Calculated properties

BiSbSe₃ (R3m, no. 160); MACE-MPA-0 (machine-learned potential) (remark: doubtful: it includes the strain energy of another functional's geometry); formation enthalpy: -0.3 eV/atom
In₂Ga₂SSe₃ (P3m1, no. 156), -1% [11-20] uniaxial strain; PBE+D3(BJ); strain energy: 0.569 meV per atom; uniaxial stress (tension positive): -0.700 GPa
Al2InN3 (P-3m1), +2% biaxial strain in the (0001) plane, other dimensions held; PBE; average nearest-neighbour interatomic distance: 2.142 angstrom; shortest Al–X distance (X in the first shell): 2.100 angstrom; d_max from Al to its first coordination shell: 2.133 angstrom
Ga₂AlSb₃ (Cm, no. 8); PBE0@PBE; calculated E_gap: 1.2 eV
AuIn2 (Fm-3m); PET-MAD-S 1.6 (machine-learned potential); aggregate compressional wave velocity VP: 2.893 km s⁻¹; polycrystalline transverse sound velocity: 1.233 km s⁻¹; Debye temperature (elastic): 144.5 K; vs observed: Debye temperature 187 K (CaF2 type, calorimetric, extrapolated to 0 K)
strontium titanium oxide (R3m, no. 160), lattice fixed to that of BaTiO₃; PW91; calculated Eg (direct): 2.977 eV; vs observed: unstrained SrTiO3 (Pm-3m): smallest direct gap 3.85 eV (spectroscopic ellipsometry at room temperature)
Ba2SnTiO6 (P4/mmm), started as P4/mmm; SevenNet-l3i5+D3(BJ) (machine-learned potential); V/N: 14 Å³/atom
CoPt₂NiGe₄ (Pm, no. 6), -0.8% [100] uniaxial strain; r2SCAN; a-axis length: 5.377 angstrom; length of lattice vector b: 3.600 angstrom; c-axis length: 6.072 angstrom; ρ_calc: 11.28 g/cm^3; average nearest-neighbour interatomic distance: 2.383 angstrom; shortest Pt–X distance (X in the first shell): 2.480 angstrom
Fe₂PtNi (Cmmm, no. 65); EAM (force field); V/N: 12 Å³/atom
Ge₃Si₃N₈ (R3, no. 146), ε_biax = -3.6% in the (0001) plane, all other strains zero; PBE; average nearest-neighbour interatomic distance: 1.737 angstrom; shortest Si–X distance (X in the first shell): 1.710 angstrom; d_max from Si to its first coordination shell: 1.746 angstrom
ZrW₄Ti₃Si₈ (Pm, no. 6), -0.75% [100] uniaxial strain; LDA; N(E) within ~0.4 eV of EF: 0.612 states/eV per atom; largest atomic spin magnetic moment: 0.002 Bohr magnetons
ZrVN₂ (R-3m, no. 166), lattice fixed to that of ZrTiN₂; LDA; calculated E_gap: 0.0 eV